1. CoNiGeSi [Pm], +1% biaxial strain in the (001) plane: MACE-MPA-0 (machine-learned potential) energy relative to the unstrained structure 1.825 meV atom⁻¹, mean in-plane stress (negative in compression) 2.300 GPa
2. Cu3S2Se [R3m, No. 160]: N12 ΔH_f -0.1 eV per atom
3. PdCuAuIn [Pmmm, No. 47]: DFT-PBEsol aggregate shear-wave velocity V_S 1.807 km/s, Debye temperature derived from elastic moduli 242.2 K
4. hexagonal FeGe [P6/mmm], +1.5% uniaxial strain along [0001]: r2SCAN-L calculated band gap E_g 0.0 eV; vs experiment: unstrained FeGe (hexagonal kagome (CoSn type), P6/mmm): band gap 0 eV (metallic, no gap)
5. TiBi2FeO6 [R3, No. 146]: PBEsol+DMFT largest lasting magnetic moment of any d shell in the paramagnetic regime 3.800 Bohr magnetons, instantaneous d-shell moment (maximum over sites) 3.831 Bohr magnetons
6. SrNiF4 [Cmcm, No. 63]: DFT-r2SCAN ΔH_f -3.2 eV per atom
7. Fe5Pb [P-3m1], on the lattice of Fe5Ge: DFT-PBEsol density of states within about 0.2 eV of the Fermi energy 0.769 states/eV per atom, spin polarization around the Fermi energy -20.88 %, largest local spin magnetic moment μ_spin 2.302 Bohr magnetons
8. MnGeS4 [C2/m, No. 12]: rVV10 density of states within about 0.2 eV of the Fermi energy 0.242 states/eV per atom, spin polarization around the Fermi energy -4.29 %, Hill shear modulus 24.31 GPa, isotropic Young's modulus in the Voigt–Reuss–Hill (VRH) scheme 61.87 GPa, largest local spin magnetic moment μ_spin 2.697 Bohr magnetons, isotropic Poisson ratio (VRH) 0.273
9. Y2PdMn3In4 [P-4m2, No. 115]: DFT-HSE06 calculated band gap E_g 0.0 eV
10. TiRuNi3Al3 [Amm2]: r2SCAN+rVV10 density of states within about 0.2 eV of the Fermi energy 0.601 states/eV per atom
11. WMo2Co [R-3m]: DFT-PBEsol density of states within about 0.2 eV of the Fermi energy 0.996 states/eV per atom, mean Fermi velocity ⟨v_F⟩ 4.101 10⁵ m/s, spin polarization around the Fermi energy -11.55 %, largest local spin magnetic moment μ_spin 0.881 Bohr magnetons
12. IrNi [I4_1/amd, No. 141]: DFT-PBEsol (remark: without LO-TO splitting) highest Γ-point phonon frequency 256 cm-1
13. VWMn4 [P-3m1, No. 164]: DFT-r2SCAN density of states within about 0.4 eV of the Fermi energy 1.313 states/eV per atom, Hill shear modulus 95.31 GPa, isotropic Young's modulus in the Voigt–Reuss–Hill (VRH) scheme 258.3 GPa, single-crystal elastic constant C11 437.1 GPa, single-crystal elastic constant C12 243.7 GPa, single-crystal elastic constant C13 211.8 GPa
14. CrN2 [P6_3/mmc, No. 194]: PET-OMat-S (machine-learned potential) single-crystal elastic constant C44 254.3 GPa, isotropic Poisson ratio (VRH) 0.215, polycrystalline longitudinal elastic wave velocity v_l 10.85 km/s, aggregate shear-wave velocity V_S 6.538 km/s, Debye temperature derived from elastic moduli 1081 K
15. ordered Zn0.5Cd0.5Sn2O3 [Pm, No. 6], at 5 GPa: DFT-HSE06 calculated band gap E_g 1.2 eV
16. SbSeBr [P6_3mc, No. 186], on the lattice of SbSeCl: MACE-MPA-0+D3(BJ) (machine-learned potential) K_0 25 GPa
17. TiFe2Cd [P4/mmm, No. 123]: SevenNet-0 (machine-learned potential) (remark: doubtful: it relaxed to a cell whose proportions differ from the given one's by over 8%; without LO-TO splitting) highest Γ-point phonon frequency 230 cm-1
18. ZrSiS4 [I4_1/amd, No. 141], at 4 GPa: DFT-r2SCAN calculated smallest direct gap 2.143 eV
19. ordered Ge0.5Sn0.25Si0.25O2 [Pmmm, No. 47], +2% uniaxial strain along [001], other dimensions held: evGW0@PBEsol calculated smallest direct gap 3.829 eV
20. NiCo5Ge3 [P6_3/mcm, No. 193], at 6 GPa: LDA (VWN) density of states within about 0.4 eV of the Fermi energy 1.035 states/eV per atom
21. C5H4N2O2 [P2_1/m, No. 11], -3% uniaxial strain along [010], other dimensions held: rVV10 (remark: doubtful) conduction-band effective mass 2.99 mₑ
22. La2W2C3 [C2/m, No. 12]: DFT-r2SCAN ΔH_f -0.3 eV per atom
23. TaTiCo3Cu [R3m], +0.8% uniaxial strain along [0001]: HISS+SOC V/N 12 Å3/atom
24. PdAgZnAl [F-43m, No. 216], on the lattice of PdAgZnIn: DFT-r2SCAN density of states within about 0.2 eV of the Fermi energy 0.283 states/eV per atom, mean Fermi velocity ⟨v_F⟩ 12.33 10⁵ m/s, Hill shear modulus 22.87 GPa, isotropic Young's modulus in the Voigt–Reuss–Hill (VRH) scheme 62.18 GPa, single-crystal elastic constant C11 85.07 GPa, single-crystal elastic constant C12 68.21 GPa
25. SrCu2S2 [I4/mmm, No. 139]: DFT-r2SCAN (remark: without LO-TO splitting) highest Γ-point phonon frequency 305 cm-1
26. CaIn2GeCl6 [R3]: AM05 V/N 29 Å3/atom
27. Pd2Pt7AuAg [Cm], +1% biaxial strain in the (010) plane, other dimensions held: DFT-PBEsol density of states within about 0.4 eV of the Fermi energy 1.322 states/eV per atom, energy relative to the unstrained structure 4.659 meV atom⁻¹, mean in-plane stress (negative in compression) 4.686 GPa
28. Ca2TaIr4Si3 [P-4m2, No. 115]: rev-vdW-DF2 density of states within about 0.2 eV of the Fermi energy 0.593 states/eV per atom
29. Ti3VSiC2 [Cmcm, No. 63]: PET-MAD-S 1.6 (machine-learned potential) ΔH_f -0.9 eV per atom
30. TaW2Pt [Fm-3m, No. 225]: BEEF-vdW ΔH_f 0.2 eV per atom
31. CaIr2In2 [I4/mmm, No. 139], +2% uniaxial strain along [001]: DFT-PBEsol calculated band gap E_g 0.0 eV
32. CuSnSb2 [I-42d]: DFT-PBEsol V/N 29 Å3/atom